DFT results

| Crystal | Space group | Method | Remark | Magnetization M [μB/atom] | observed |
|---|---|---|---|---|---|
| FeLuO3 orthoferrite | - | DFT (PBE) | in its own antiferromagnetic order | 0.00 | saturation moment per atom 0.0108 μB (orthoferrite, in a saturating field, weak ferromagnetic moment of canted antiferromagnet) |
| cubic Fe3O4 | - | RPBE | - | 0.57 | saturation moment per atom 0.586 μB (inverse spinel, low temperature) |
| manganese boride MnB4 | P21/c | rVV10 | - | 0.00 | - |
| barium iron fluoride BaFeF4 | Cmc21 | revPBE+D3 | in its own antiferromagnetic order | 0.00 | - |
| magnesium iron oxide MgFe2O4 | Imma | r2SCAN+D4 | - | 0.00 | MgFe2O4 (spinel, Fd-3m): saturation moment per atom 0.157 μB (0 K) |
| Cr2GeC MAX phase | P63/mmc | hybrid DFT (HSE06) | in its own antiferromagnetic order | 0.00 | - |
| rocksalt EuSe | Fm-3m | rVV10 | - | 3.48 | saturation moment per atom 3.5 μB |
| Th3P4-type Nd3Te4 | - | MS2 | 4f moments left out | 0.00 | - |
| hexagonal Pd2Ge | - | DFT (LDA) | - | 0.00 | - |
| intermetallic Zr2Ga | I4/mcm | r2SCAN-L | - | 0.00 | - |
| gadolinium silver germanide GdAgGe | P-62m | DFT (PBE) | in its own antiferromagnetic order | 0.00 | - |
| PbTaSe2 | P-6m2 | rVV10 | - | 0.00 | - |
| zircon-type CrYO4 | - | rVV10 | - | 0.17 | - |
| cobalt phosphide CoP | Pnma | MS2 | - | 0.14 | - |
| Ni2ZrAl | Fm-3m | DFT (LDA) | - | 0.00 | - |
| Pb2V3O18Se5 | Pnma | r2SCAN0 | in its own antiferromagnetic order | 0.00 | - |
| CuSr2O2Br2 | I4/mmm | hybrid DFT (HSE06) | in its own antiferromagnetic order | 0.00 | - |
| K2NiF4-type RuSr2O4 | - | DFT (r2SCAN) | - | 0.29 | - |
| ytterbium silver germanide YbAgGe | P-62m | RPBE | - | 0.00 | - |
| isoferroplatinum (Pt3Fe) | - | HSEsol | - | 1.34 | Pt3Fe (disordered, Fm-3m): saturation moment per atom 1 μB (disordered by plastic deformation, 24.9 at.% Fe) |
| hcp Lu | - | r2SCANh | - | 0.66 | - |
| helvine (Mn4Be3Si3O12S) | - | vdW-DF2 | in its own antiferromagnetic order | 0.00 | - |
| sphalerite-type CuF | - | revTPSS | - | 0.04 | - |
| KOs2O6 | Fd-3m | B3LYP | in its own antiferromagnetic order | 0.00 | - |
| Heusler AlVMn2 | - | DFT (PBEsol) | - | 0.49 | saturation moment per atom 0.485 μB (full Heusler, 5 K, magnetisation) |
| C15 V2Ta | Fd-3m | vdW-DF-cx | - | 0.00 | - |
| pyrophanite (MnTiO3) | R-3 | HSEsol | in its own antiferromagnetic order | 0.00 | - |
| molybdenum fluoride MoF5 | C2/m | vdW-DF-cx | - | 0.00 | - |
| CsGdZnTe3 | Cmcm | RPBE | in its own antiferromagnetic order | 0.00 | - |
| Ni3P | I-4 | PBE+D3 | - | 0.00 | - |
| EuOs4Sb12 | Im-3 | HSE06+D3 | in its own antiferromagnetic order | 0.00 | saturation moment per atom 0.3529 μB (1.8 K, magnetisation) |
| intermetallic Rh2VSn | I4/mmm | HSEsol | in its own antiferromagnetic order | 0.00 | - |